DFT results

We ran r2SCAN on TiHf2Se5S (Cm, #8) (remark: doubtful: it includes the strain energy of another functional's geometry) and found that its formation energy referenced to the C2/m phases of Hf2TiS6 and Hf2TiSe6 is 5.716 meV per atom.

When AgPtTi (I4mm, #107) is calculated with HSE12s, the DOS within ~0.2 eV of EF is 0.308 states/eV per atom, the average band velocity magnitude at EF is 5.372 10⁵ m/s, the Hill-averaged shear modulus GH is 62.97 GPa, the aggregate Young's modulus Y (VRH) is 166.9 GPa, the C11 is 223.3 GPa and the C12 is 179.0 GPa.

When spinel Hf3N4 is calculated with optB88-vdW, the volume is 13.3 Å^3/atom. Measurements on Hf3N4 (I-43d) find a volume of 10.75 Å³/atom (diffraction).

We ran PBEsol on NaNbS3 (Amm2) and found that its lowest zone-center optical phonon frequency (negative if imaginary) is -41.12 1/cm.

We ran HSE06 on Mg2NaCsP2 (P4mm, #99) and found that its calculated lowest direct bandgap is 1.863 eV.

We ran r2SCAN on GaCuMg2S4 (I-42m, #121) (remark: without LO-TO splitting) and found that its highest-frequency Γ mode without LO–TO splitting is 377 1/cm.

When Zr3S5Se (R3, #146) is calculated with HSE06+D3(BJ), the ΔEf is -1.81 eV per atom.

When AlB2-type CaSi2 (P6/mmm, #191) (at 10 gigapascals) is calculated with HISS, the calculated E_gap is 0.00 eV. As measured, CaSi2 (3-layer polytype, R-3m) at ambient pressure has a band gap of 0 eV (metallic, no gap).